Simulation summary

RPBE//rev-vdW-DF2 gives splitting of CF3C(O)2CHC(CF3)O* into co-products CHC(CF3)O* and CF3C(O)O* on the (111) face of rhodium (remark: not checked against measurements) a reaction energy (each species adsorbed separately) of -1.46 eV.

r2SCAN predicts that the Ti_Al–Ti_Al defect pair in Al [#225] (108-site cell, d_pair = 3.85 Å, site-to-site distance 3.99 Å, 4 host neighbors in common) has a change in the relaxation volume on pairing of -0.3 Å³, a largest displacement of a host atom of 0.04 Å, a Bader charge of Ti of 0.92 e, a shortest Ti-Al distance of 2.79 Å and a displacement of Ti off the lattice site of 0.07 Å.

RPBE//rev-vdW-DF2 gives the reaction Mo(CH2CHCH2)Cp(CO)2* → Mo(cyclo[CCHCHCHCH])(CH2CHCH2)(CO)2* + H* on Mo(110) (remark: this method puts whole depositions too far uphill) a reaction energy (each species adsorbed separately) of -0.60 eV.

r2SCAN on r2SCAN+rVV10 geometries predicts that a free-standing (001) film of 4 cation layers cut from monoclinic (P21/c) ZrO2 (with 2 H2O taken up on each face per 27 Å² cell) (remark: the same calculation in r2SCAN+rVV10 missed its lab check) has a surface energy (mean of both faces, relative to the crystal and free H2O at 0 K) of -0.09 J/m2 and an energy change from the bare film (per H2O taken up, negative if favorable) of -1.380 eV.

ωB97M-V//ωB97X-D3(BJ) predicts that MnOBr⁺(g) dissociating from its rearranged geometry to MnBr⁺(g) and O(g) (remark: not checked against measurements) has a dissociation energy at 0 K of 2.22 eV.

r2SCAN+rVV10 gives a free-standing (011) film of 3 cation layers cut from antipolar orthorhombic (Pbca) HfO2 (indexed on a 10.0 × 5.2 × 5.0 Å cell, bare) (remark: not checked against measurements; the film left that phase as it relaxed, and what it became depends on the search; the k-mesh can miss a band edge) an ionisation energy (mean of both faces) of 7.15 eV, an electron affinity (mean of both faces) of 2.82 eV and a calculated band gap (counting any surface states) of 4.33 eV.

r2SCAN+rVV10//rev-vdW-DF2 predicts that Sc5Si3 [P63/mcm] (remark: counts from a magnetic state of an element, which rev-vdW-DF2 finds nonmagnetic) has an energy of formation of -0.84 eV/atom. In the lab, Sc5Si3 (P63/mcm) shows a formation enthalpy of -719.1 kJ/mol (solute-solvent drop calorimetry at 1473 K).

PBEsol predicts that Ca on Si's site in 4H-SiC [P63mc] (4H polytype, quasi-cubic (k) Si site, charge +1, 3 unpaired electrons) (remark: its small supercell probably lowers the symmetry; from a small supercell, whose images affect the defect strongly) has an on-site force constant of Ca (softest direction) of 8.7 eV/Å², an on-site force constant of Ca (intermediate direction) of 12.2 eV/Å² and an on-site force constant of Ca (stiffest direction) of 12.4 eV/Å².

r2SCAN on r2SCAN+rVV10 geometries predicts that a surface N atom (bonded to 2 H and Si, and to Al of the adsorbate; 0.9 Å below the adsorbate-free surface's top heavy atom) beside intact adsorbed AlMe2(OiPr) on NH2/NH-terminated a-Si3N4 (4.3 NH2 nm⁻², 4.3 NH nm⁻²) (coverage 0.86 × 10¹⁴ cm⁻²) (remark: one small patch, and a learned potential made the glass; the surface is metastable, as it has a lower form) has a Bader charge of N (ground state) of -1.70 e and a Bader charge of N (with the core hole, counting its charge) of -1.50 e.

r2SCAN ΔSCF on r2SCAN+rVV10 geometries predicts that a Cl atom (bonded to Zr, and to Al of the surface; Cl-Zr 2.58 Å, Cl-surface Al 2.29 Å) of intact adsorbed ZrCl4 on clean (0001)-oriented α-Al2O3 surface (coverage 0.73 × 10¹⁴ cm⁻²) (remark: not checked against measurements) has a core-level Cl 2p3/2 binding-energy shift (relative to Cl bonded to Zr in gaseous ZrCl4) of -0.91 eV, an initial-state part of the Cl 2p3/2 shift (relative to Cl bonded to Zr in gaseous ZrCl4) of -0.14 eV and a final-state (screening) part of the Cl 2p3/2 shift (relative to Cl bonded to Zr in gaseous ZrCl4) of -0.77 eV.

PBE0-D3(BJ)//ωB97X-D3(BJ) predicts that the gas-phase ligand exchange ScBr3 + AlH(CH3)2 → ScHBr2 + Al(CH3)2Br (remark: not checked against measurements) has a reaction enthalpy at 298 K of 51.3 kJ/mol.

r2SCAN+rVV10 predicts that MgCp2 adsorbed on fluorinated β-Ga2O3(010), with 2.9 terminal F and 8.7 bridging F per nm² (molecularly adsorbed at 0.73 per nm²) (remark: partly dissociated, with a bond stretched by over 18%; the surface is metastable, as it has a lower form; a bond of the surface opens) has a shortest bond from adsorbate C to surface Ga of 2.04 Å, a shortest bond from adsorbate Mg to surface O of 2.10 Å, a shortest bond from adsorbate Mg to surface F of 1.96 Å, a largest change in Mg-C bond length on adsorption of 1.724 Å, a largest change in C-C bond length on adsorption of 0.060 Å and a largest change in C-H bond length on adsorption of 0.016 Å.

r2SCAN-D4//ωB97X-D3(BJ) predicts that the gas-phase dissociation TiH(NHMe)3 → TiH(NHMe)2 + NHMe (remark: not checked against measurements) has a bond dissociation energy at 0 K of 3.62 eV.

HSE06 (partly with r2SCAN force constants) + T-matrix and Boltzmann transport gives B on Sb's site in zinc-blende GaSb [F-43m] (charge -2, no free-carrier scattering, 1e20 defects/cm³) (remark: the same calculation in r2SCAN missed its lab check on dopants that give free carriers; the defect's scattering is probably a little low) a reduction of the lattice thermal conductivity at 300 K of 37 % and an added thermal resistivity at 300 K of 15 m K/kW.

optB86b-vdW on r2SCAN geometries predicts that tantalum diffusion by exchange with a vacancy in NiAl [#221] (on the Al sublattice, in a pair with one Al vacancy) (remark: not checked against measurements; an upper bound; activation energies built on it missed their lab check) has a migration barrier (in all three dimensions) of 1.99 eV and a top of the highest hop in which the guest moves (above the lowest guest-vacancy pair) of 1.99 eV.

PBE0-D3(BJ) predicts that gaseous [GaMe2Et]2 has a dipole moment of 0.14 D, a HOMO energy of -7.02 eV, a calculated HOMO-LUMO gap of 6.67 eV, a zero-point energy of 721.2 kJ/mol, a standard entropy at 298 K of 590 J/(mol K) and a harmonic wavenumber of the strongest infrared band of 635 cm-1.

RPBE on rescaled r2SCAN geometries predicts that the V_N–He complex in TiN [#225] (He with 3 Ti and 3 N neighbors, including vacancy formation, chemical potentials from gaseous He and pure N) (remark: not checked against measurements) has a solution energy (without zero-point energy) of 5.65 eV and a solution energy (with zero-point energy from r2SCAN) of 5.74 eV.

r2SCAN+rVV10 gives a short-circuited Mo(110)/HfO2(001)/Mo(110) capacitor with a polar Pca2_1 film (4 cation planes thick, bcc Mo strained to fit the film, abrupt single-domain model, polarization counted from cubic fluorite, at the interface that the polarization points away from) (remark: not checked against measurements) a distance from the film's outermost cations to the electrode's first plane of 2.80 Å, a buckling of the electrode's first plane of 0.27 Å, a Bader charge of the nearer half of the electrode of 3.22 e/nm², a mean Bader charge of the film's outermost O of -1.24 e and a greatest height of the film's O beyond its outermost cations of 1.50 Å.

LAK on r2SCAN geometries gives an In atom (with a share of the trapped electrons; neighbours O at 2.20, 2.22, 2.23 and 2.25 Å; nearest metal In at 2.91 Å; 1.82 Å from the defect) at an O vacancy holding one H (charge -1; as H on metal; the missing O was bonded to 2 In, 1 Ga and 1 Zn; nearest metals In at 1.8 Å, In at 1.9 Å, In at 2.7 Å, In at 3.3 Å and Ga at 3.6 Å) in amorphous mixed oxide of indium, gallium and zinc in the atomic proportions 5:1:3 (remark: such values missed their lab check, which had only other elements; a learned potential made the glass; it may ionize in a larger cell; metals trap two of the electrons, and in HSE06 such forms are almost never as stable as charge +1) a quadrupole coupling C_Q of ¹¹⁵In of 242 MHz and a field-gradient asymmetry η of 0.72.

HSE06 predicts that a Re_Si center in low quartz (SiO2) (remark: spin-orbit coupling matters here, and is left out; less sure for a partly filled d or f shell; the host's gap may be too narrow) has a transition level above valence band (+2/+1) of 1.56 eV, a transition level below conduction band (+2/+1) of 6.26 eV, a transition level above valence band (+1/0) of 3.87 eV, a transition level below conduction band (+1/0) of 3.96 eV, a transition level above valence band (0/-1) of 5.85 eV and a transition level below conduction band (0/-1) of 1.98 eV.

HSE06-D3(BJ)//r2SCAN+rVV10 gives the reaction Cl* + SiHCl3 → H* + SiCl4 on Si(100)-(2×1), with one Cl on each dimer atom (1.18 nm² cell) (remark: not checked against measurements) a reaction energy (from the separated reactants to the adsorbed products) of -0.36 eV, a reaction energy (from the separated reactants to the separated products) of 0.06 eV and a desorption energy of the gaseous product of 0.42 eV.

DD-RSH-CAM predicts that a Ti_Zr center in HfZrO4 [#4] (chemically ordered alloy) (remark: the carriers may be the host's own; a charge may not be stable; this method missed its lab check) has a highest stable charge of 2 e.

ωB97M-V/SMD//B3LYP-D4 gives F⁻-mediated splitting of Sn(OH)3-OSn(OH)3 (SnO2 model cluster) at its Sn–O bond under aqueous conditions (no further explicit waters, etchant at 1 mol/L, a path on which the metal first binds the new group) (remark: this method missed its lab check; the change with temperature is unreliable; the metal has fewer neighbors than in many solids, so may react far more easily than its film; the metal may hold too few waters; with so few waters the separated reactants lie too high, so the etchant seems too reactive; ωB97M-V's barriers on metals are below measured ones; forms with a further bridge, which can be much lower, were left out) a Gibbs energy barrier at 80 °C (largest rise from the reactants or any minimum reached first) of 111.7 kJ/mol and a log10 of the Eyring rate per bond in s⁻¹ (80 °C, 1 mol/L of etchant) of -3.7.

DLPNO-CCSD(T)/CBS//B3LYP-D4 plus ωB97M-V/SMD solvation gives the aqueous-phase reaction between H2O and Hf(OH)3(NH2) forming NH3 and Hf(OH)4 (undissociated species, c = 1 mol/L, pure H2O as implicit solvent only) (remark: checked against only a few measurements) a Gibbs energy of reaction at 25 °C of -64.4 kJ/mol.

B2GP-PLYP-D3(BJ)//ωB97X-D3(BJ) predicts that the gas-phase dissociative electron attachment e⁻ + FeCpEt(CO) → FeCp(CO) + C2H5⁻ (remark: not checked against measurements; a ground state's spin is unsure; spin-contaminated) has a thermochemical threshold energy at 0 K of 2.93 eV.

HSE06 gives a N_Al center in 2H-AlN (charge +3, spin 1/2, about Cs symmetry, nucleus: Al with 4 N at 1.88 to 1.91 Å, 4.77 Å from the atom with the most spin, mean of 2 alike) a net spin on the atom (in its Voronoi cell) of 0.000 electrons.

r2SCAN gives an O atom (neighbours In at 2.07 Å (which has 5 O), In at 2.09 Å (4 O), In at 2.20 Å (6 O); 2.55 Å from the defect) at an O vacancy holding one H (charge +1; as H on metal; the missing O was bonded to 3 In; nearest metals In at 2.1 Å, In at 2.2 Å, In at 2.4 Å, In at 3.1 Å and In at 3.2 Å) in amorphous mixed oxide of indium, gallium and zinc in the atomic proportions 4:2:3 (remark: such values missed their lab check; a learned potential made the glass) a quadrupole coupling C_Q of ¹⁷O of 6.38 MHz and a field-gradient asymmetry η of 0.67.

r2SCAN gives an O atom (bonded to 4 In; 2.47 Å from the defect) at interstitial H (charge +1; as a hydroxyl; nearest metals In at 2.7 Å, In at 2.8 Å, In at 2.8 Å, In at 3.0 Å and In at 3.0 Å) in amorphous In-Ga oxide (In:Ga = 3:1) (remark: such values missed their lab check; a learned potential made the glass; includes a lasting rearrangement of the glass) a quadrupole coupling C_Q of ¹⁷O of 2.63 MHz and a field-gradient asymmetry η of 0.52.

optB86b-vdW on r2SCAN geometries gives a Co_C center in W2C [#162] (most stable of the symmetry-inequivalent sites) (remark: not checked against measurements) a solution energy (against bulk Co and diamond) of 3.31 eV.

HSE06-D3(BJ)//r2SCAN+rVV10 with a ωB97M-V cluster correction predicts that the etch step (*Ge)GeF3 + HF(g) + HF(g) → *GeH + GeF4(g) + HF(g) (HF breaking the last Ge-Ge back bond, with a second HF as the proton's relay; once the site has reacted with 2 HF) on (2×1) Ge(100) with one hydrogen atom chemisorbed on each atom of the surface dimers (1.28 nm² surface cell) (remark: not checked against measurements; may include the relief of strain in an etched pit; other bonds change too) has a reaction energy (from the separated reactants to the separated products) of 1.58 eV.

r2SCAN on r2SCAN+rVV10 geometries gives Li-for-Zn substitution at the (21-30) 180° domain wall of wurtzite-structure ZnO (IDB* with kinks 2.5 u.c. apart, migration step = shift of the existing kinks, q = -1, A_wall = 89 Å² per defect) (remark: not checked against measurements; uncorrected for its images' field, which can attract the wall) a barrier for the wall to step through the defect (easier direction) of 0.452 eV, a barrier for the wall to step through the defect (harder direction) of 0.452 eV, a highest overall climb for the wall to pass the defect (easier direction) of 0.544 eV and a highest overall climb for the wall to pass the defect (harder direction) of 0.574 eV.

HSE06 on r2SCAN geometries gives an extra Ru atom in amorphous HfSiO4 (charge -1, Fermi level at mid-gap, mean over cells' lowest sites) (remark: not checked against measurements; a learned potential made the glass) a solution energy (against a free Ru atom) of -0.73 eV.